compound, space group, case, theory, remark, result, experiment
ordered Na0.25Rb0.75H, C2, -, PET-MAD-S 1.6 (machine-learned potential), -, formation energy -0.20 eV/atom, -
Ba2CuTeSe6, I4/m, -, PET-OMat-S (machine-learned potential), -, cell volume per atom 29.3 Å3/atom, -
FePt2Ni, P4/mmm, +1.2% uniaxial strain along [001], PBE, -, cell volume per atom 13.8 Å3/atom, -
YCr2Fe10, Immm, -, PBE, -, cell length a 4.663 Å; b-axis length 8.346 Å; unit cell dimension c 8.434 Å, -
Zn6Te5S, P31m, -, MACE-MPA-0 (machine-learned potential), -, shear modulus (VRH average) 21.39 GPa; VRH Young's modulus 55.76 GPa; stiffness matrix element C11 77.27 GPa; stiffness matrix element C12 37.03 GPa; stiffness matrix element C13 25.85 GPa; stiffness matrix element C33 94.00 GPa, -
CrMnP2S6, C2, -, rev-vdW-DF2, -, cell length a 5.897 Å; b-axis length 10.21 Å; unit cell dimension c 6.559 Å; D_calc 3.180 g/cm^3; avg. NN distance rNN 2.151 Å; conventional unit cell angle β 107.2 degrees, -
trigonal yttrium oxide sulfide, -, -, PBEsol, without LO-TO splitting, highest phonon wavenumber at q = 0 (without LO–TO splitting) 461 cm-1, -
β-antimony tritelluride, C2/m, -, PBE+D3, -, formation energy -0.08 eV/atom, "Sb2Te3 (R-3m): formation enthalpy -59.05 kJ/mol (powder, 298 K, EMF with glycerol electrolyte)"